When ScCoC2 (space group No. 38) is calculated with HSE06, the electronic density of states near the Fermi level (within about 0.2 eV) is 0.182 states/eV per atom and the Fermi-surface average of vF is 4.511 10⁵ m/s. When cesium hexachlorohafnate (Cs2HfCl6) (space group No. 225) is calculated with DD-r2SCANH, the calculated E_gap is 7.50 eV. Experiment gives it an optical gap of 5.6 eV (powder, photoluminescence excitation maximum of the intrinsic 375 nm emission). We ran HSE06 on LiAgO (space group No. 216) and found that its volume is 12.7 Å³ per atom. When BaMgAu2Al2 (space group No. 164) is calculated with r2SCAN, the volume is 23.2 Å³ per atom.